Calculated properties

We ran PBEsol on B2NP [I-42d] and found that its hole mass (harmonic mean over directions) is 0.823 m_e, its shear modulus (Hill average) is 224.9 GPa, its Young's modulus (Hill average) is 515.4 GPa, its elastic constant C11 is 494.0 GPa and its elastic constant C12 is 116.5 GPa.
When NaNCO [No. 160] is calculated with SCAN, the hole mass (harmonic mean over directions) is 2.273 m_e.
We ran PBEsol on ZnSiN2 [R-3m] (+1.6% biaxial strain in the (0001) plane) (remark: doubtful) and found that its hole mass (harmonic mean over directions) is 0.675 m_e.
When K4BeSb2 [No. 166] is calculated with SCAN (remark: doubtful), the hole mass (harmonic mean over directions) is 1.803 m_e.
We ran PBEsol on AlN (aluminum nitride) (ε_biax = -0.5% in the (10-10) plane) and found that its hole mass (harmonic mean over directions) is 0.654 m_e, its shear modulus (Hill average) is 119.1 GPa, its Young's modulus (Hill average) is 299.9 GPa, its energy relative to the unstrained cell is 0.678 meV/atom and its mean in-plane stress, positive in tension is -2.005 GPa. In experiments on unstrained AlN (P63mc), the shear modulus is 127 GPa (ceramic, hot pressed, 1% porosity) and the Young's modulus is 340 GPa (ceramic, 98% AlN).
When rock-salt MgS [Fm-3m] is calculated with r²SCAN, the hole mass (harmonic mean over directions) is 0.526 m_e.
When CuCl (copper(I) chloride) [No. 216] (in the CuBr lattice) is calculated with GFN1-xTB (tight binding) (remark: doubtful), the hole mass (harmonic mean over directions) is 3.936 m_e. Experimentally, unstrained CuCl (F-43m) has a hole mass of 2 m_e (experimental value from a literature table).
We ran LDA on InAl2N3 [No. 119] (ε_biax = -4.5% in the (001) plane) (remark: doubtful) and found that its hole mass (harmonic mean over directions) is 0.921 m_e.